Simulation summary

With r2SCAN, we obtain for tetragonal ScMgNi$_2$ [P4/mmm] a modulus of rigidity (G) of 42.9 GPa, a Young modulus of 113 GPa, a Poisson coefficient of 0.32, a calculated density of 5.26 g/cm³, a bulk modulus (K) of 102 GPa and a universal anisotropic index of 0.87.
With r2SCAN with spin–orbit coupling, we obtain for monoclinic Pb$_3$(XeF$_2$)$_{11}$(PF$_6$)$_6$ [C2/m] a magnitude of the valence-band spin splitting of 0.00 meV, a valence-band linear Rashba/Dresselhaus spin-splitting coefficient of 0.00 eV Å, a conduction band spin-splitting energy of 0.00 meV and a conduction-band spin-splitting coefficient α of 0.00 eV Å.
Calculations on monoclinic K$_2$CaZrSe$_4$ [P2/m] with r2SCAN+rVV10 yield an atomic volume of 28 Å3/atom.
Calculations on UCo5 [R-3m] with r2SCAN (remark: elastically unstable) yield an elastic constant C$_{11}$ of 227 GPa, an elastic constant C$_{12}$ of 148 GPa, an elastic constant C$_{13}$ of 107 GPa, an elastic constant C$_{33}$ of 228 GPa, an elastic constant C$_{44}$ of 0.1 GPa and an elastic constant C$_{14}$ of -10.7 GPa.
Calculations on Ag2MgPdF6 [C2/m] with r2SCAN yield a formation energy per atom of -2.0 eV per atom.
With r2SCAN+U, we obtain for NpPuO6Br2 [C2/m] a magnetic polarization J of 0.009 T and a spin polarization at the Fermi level of 62 %.
Calculations on YAlSe3 [Cm] with r2SCAN with spin–orbit coupling yield a magnitude of the valence-band spin splitting of 0.00 meV, a valence-band linear Rashba/Dresselhaus spin-splitting coefficient of 0.09 eV Å and a conduction band spin-splitting energy of 0.00 meV.
Measurements on Pr2O3 (P321) find a volume of 15.40 Å³/atom (diffraction). With r2SCAN, we obtain for cubic Pr$_2$O$_3$ [Ia$\bar{3}$] an atomic volume of 18 Å3/atom.
With r2SCAN, we obtain for hexagonal Ti$_4$ZnC$_2$Sb [P$\bar{6}$m2] a width of the energy range where the principal components of Re ε differ in sign of 0.00 eV and an absorptive part ε$_2$ of the interband dielectric function averaged from 800 to 2500 nm of 46.
Calculations on tetragonal CaNi$_4$B$_4$ [P4$_2$/n] with r2SCAN yield a Ca 3d partial density of states at the Fermi level per eV per Ca atom of 0.27, a Ni 3d partial density of states at the Fermi level per eV per Ni atom of 0.55 and a B 2p partial density of states at the Fermi level per eV per B atom of 0.29.
With r2SCAN, we obtain for hexagonal Zr$_3$IrPdAuZn$_3$ [P$\bar{6}$] an ε$_2$ at 3 eV excluding the intraband (Drude) term of 13 and an ε$_2$ at 5 eV excluding the intraband (Drude) term of 9.6.
Calculations on orthorhombic La$_2$AuAl$_3$ [Fmmm] with r2SCAN yield a shortest Al–Al bond length of 2.61 Å, a shortest Au–Al distance of 2.63 Å, a shortest La–Al distance of 3.32 Å and a shortest La–Au distance of 3.33 Å.